Computed values

Within r2SCAN+SOC, HfZrGe2Sb2 in Imma is found to have a volume of 20.9 Å³/atom. alpha-RbN3 in I4/mcm was studied in HSE06, where its calculated band gap equals 5.53 eV. Within PBEsol, Ni2Cl5F3 in Cm (remark: not the ground state) is found to have a mean distance from the Ni site to its first shell of neighbours of 2.063 Å. RbKAg2Se2 in P-3m1 was studied in r²SCAN, where its volume equals 28.5 Å³/atom. GeSSe in P-3m1 (cell parameters taken from HfSSe) was studied in r2SCAN+rVV10, where its mean distance to the nearest neighbour equals 2.536 Å and its mean distance from the Ge site to its 6 nearest neighbours equals 2.548 Å. Within optB88-vdW, In2GaAlP4 in P3m1 (at 4 GPa) is found to have a volume of 22.5 Å³/atom. orthorhombic Cu2GeSe3 in Imm2 (-0.5% biaxial strain in the (010) plane) was studied in TM, where its density of states within about 0.2 eV of the Fermi level equals 0.131 states/eV per atom. Within AM05, LaAlGa2O6 in R-3 is found to have a volume of 12.6 Å³/atom. RbNaHgF6 in P312 (on the lattice of CsNaHgF6) was studied in SevenNet-0 (machine-learned potential) (remark: without LO-TO splitting), where its highest zone-center phonon frequency equals 326 cm-1. Within r²SCAN, RhPt3 in P4/mmm is found to have a density of 19.17 g/cm³, a mean distance to the nearest neighbour of 2.730 Å, a lattice constant a of 2.758 Å, a lattice constant c of 7.836 Å and a shortest distance from Rh to another atom of 2.721 Å. Ta4Cu3 in P6/mmm was studied in HSE06, where its elastic constant C33 equals 376.6 GPa, its elastic constant C44 equals 67.66 GPa, its Poisson's ratio (Hill average) equals 0.301, its longitudinal speed of sound in a polycrystal equals 4.667 km/s, its transverse speed of sound in a polycrystal equals 2.490 km/s and its elastic Debye temperature equals 333.4 K. Within r²SCAN, Ta2NiAl3 in R-3m is found to have a resistivity from phonons at 300 K (in the basal plane) of 23.36 μΩ cm, a resistivity from phonons at 300 K (along c) of 18.27 μΩ cm, an electron-phonon coupling constant λ of 0.236 and an electrons' mean free path at 300 K of 7.851 nm. CaY2SnC in P4/mmm was studied in LDA, where its lowest optical phonon at the zone centre (negative if imaginary) equals 98.49 cm⁻¹. Al3As2Sb in I-4m2 (pressure: 2 GPa) was studied in r²SCAN, where its lattice constant a equals 4.097 Å, its lattice constant c equals 17.36 Å, its density equals 4.018 g/cm³, its mean distance to the nearest neighbour equals 2.486 Å, its shortest distance from As to its first shell of neighbours equals 2.461 Å and its longest distance from As to its first shell of neighbours equals 2.464 Å. In3BP3Sb in P3m1 was studied in TPSS, where its density of states within about 0.2 eV of the Fermi level equals 0.198 states/eV per atom. Within SevenNet-l3i5 (machine-learned potential), In3AlAs2Sb2 in Cmm2 is found to have a volume of 31.2 Å³/atom. Zn2SeTe in P3m1 (pressure: 0.5 GPa) was studied in RS-DDH, where its calculated band gap equals 1.48 eV. Experimentally, ZnSe0.5Te0.5 (alloy, F-43m) at ambient pressure has a band gap of 2.3 eV. HfTaNbC2 in Imm2 was studied in optB88-vdW, where its density of states within about 0.2 eV of the Fermi level equals 0.308 states/eV per atom. AlAsSiS in P3m1 was studied in r2SCAN+D3(BJ), where its mean electron effective mass equals 0.52 m_e. Within LDA, ScBiO4 in C2/c (cell parameters taken from YBiO4) is found to have a calculated smallest direct gap of 0.634 eV. Within SevenNet-l3i5+D3(BJ) (machine-learned potential), In4GaP2Sb3 in R3m ((0001) biaxial strain, ε = +1%) is found to have an energy relative to the unstrained cell of 1.497 meV/atom and a mean in-plane stress, positive in tension of 0.794 GPa. Within HSE06, M'-YTaO4 in P2/c (-1.5% biaxial strain in the (010) plane, other dimensions held) is found to have a calculated band gap of 5.70 eV. Measurements on YTaO4 (P2/c) find an optical gap of 5.1 eV (at an unstated temperature, from absorption and luminescence, on a powder). Within r²SCAN, Cs2NaInI4 in P2/m (remark: without LO-TO splitting) is found to have a highest zone-center phonon frequency of 105 cm-1. Within PBEsol, SiSn in P63mc is found to have a lowest optical phonon at the zone centre (negative if imaginary) of 43.69 cm⁻¹. YMoN3 in Pmc21 was studied in r²SCAN (remark: without LO-TO splitting), where its highest zone-center phonon frequency equals 928 cm-1. Within HSE06, VTaSi in P4/nmm is found to have a calculated band gap of 0.00 eV. Within SOGGA11-X, Be2AsP7 in P1 (remark: doubtful: the step to a band edge, which was taken from another method's bands, may not hold here) is found to have a calculated band gap of 1.85 eV. Within PBEsol, CuHg2GaTe3S in Cm (remark: without LO-TO splitting) is found to have a highest zone-center phonon frequency of 287 cm-1. Within PBEsol, CuAl2Se3Br in Cm (remark: doubtful) is found to have a hole mass (harmonic mean over directions) of 0.829 m_e. Within PBE0, Ga2Al2P3Sb in R3m is found to have a calculated band gap of 1.22 eV. Within MEAM (force field), Pt in Fm-3m (+1% uniaxial deformation along [111]) is found to have a volume of 15.1 Å³/atom. As measured, unstrained Pt (Fm-3m) has a volume of 15.08 Å³/atom (diffraction). Within LDA, C2H3CuClN in P21/m is found to have a formation energy of -0.14 eV/atom.